DFT results

Fe4 Mn1 O8 Zn1 (F-43m) by r²SCAN → shear modulus G 68 GPa, modulus of elasticity in tension 181 GPa
Ir4 Rb1 Sb12 (Im-3) by r²SCAN → ρ 9.21 g/cm³, energy relative to competing phases 17 meV atom⁻¹, E_coh per atom 3.91 eV per atom, N(E_F) 0.49 per eV per atom
α-BaCaAlF7 by r²SCAN → ΔH_f -4.1 eV per atom
Pb3GeO5 (P21), (101) surface by r2SCAN+rVV10 → surface energy σ 0.5 J/m^2
LiHfGe2 (P4/nmm) by Meep, on r2SCAN → wire-grid extinction ratio (ER) at λ = 248 nm 30.2 dB, optical transmission through the wire-grid polarizer (WGP) at 248 nm 48 %
C15 LuFe2 (Fd-3m) by r²SCAN → net spin moment 1.2 μ_B/atom; vs observed: saturation moment per atom = 0.99 μB (4.2 K, saturation magnetization)
Li2Ag7Ga3 (I4/mmm) by r²SCAN → ΔH_f -0.1 eV per atom
Ca1 Cu1 In2 (Cmcm), (130) facet by GGA-PBEsol → E_vac − E_F 3.6 eV
In3 Sb1 Te2 (P-3m1) by r2SCAN+rVV10 → net spin moment 0.0 μ_B/atom
Cu3 I2 S1 (Imm2) by Ziman's formula (on r2SCAN's electron-phonon coupling, with PBEsol's spin-orbit correction) → r2SCAN phonon-limited temperature coefficient of resistivity α at 300 K with any correction for spin-orbit coupling 0.349 % per K
Cd6 In1 (P4/mmm) by r²SCAN → ΔH_f 0.1 eV per atom
Ca1 Cd3 O4 (Imm2) by r²SCAN → ΔH_f -1.7 eV per atom
Pr1 Re4 Si2 (Cmmm) by GGA-PBEsol → K_0 183 GPa
As1 Na1 Sr1 (P-62m) by ensemble Monte Carlo (on r2SCAN's valleys corrected by HSE06) → electron drift velocity reduction from E_peak to 2E_peak 30 %, maximum of the electron velocity–field curve 1.33 10⁷ cm/s, field required for 90% of maximum electron velocity 28 kV/cm, Monte Carlo electron mobility along the field 490 cm²/(V s), electric field at peak electron drift velocity 37 kV/cm, mean electron energy ⟨E⟩ (F = 100 kV/cm) 0.668 eV
Al1 La3 O1 (Pm-3m) by r2SCAN, for the best-conducting or the mean polarisation (remark: above a zero of ε1 at 1.03 eV that is too damped to count) → ħω_p of the lowest plasmon (most conductive polarisation or polarisation average) 8.47 eV
Ba2Ta2O7 (Cmcm) by HSE06 → electron Fermi-surface complexity factor calculated with the HSE06 hybrid functional 1.1, m_e* (HSE06, lightest direction) 0.70 m0, m_e* (HSE06, heaviest direction) 11.6 m0, minimum vertical separation between the two lowest conduction bands near the CBM (HSE06) 0.13 eV, assured electron complexity factor (HSE06) 1.1, assured DOS mass m_d* for electrons from HSE06 1.70 m0